How well do first-principles methods describe TlZrF5 (P21/c)?

Volume. Calculations give 14.59 Å³/atom with r2SCAN+rVV10 and 14.99 Å³/atom with DFT (r2SCAN). Experiment gives 15.10 Å³/atom (diffraction).

Density. Calculations give 6.18 g/cm³ with DFT (r2SCAN) and 6.35 g/cm³ with r2SCAN+rVV10. Measurements give 6.12 g/cm³ (single crystal).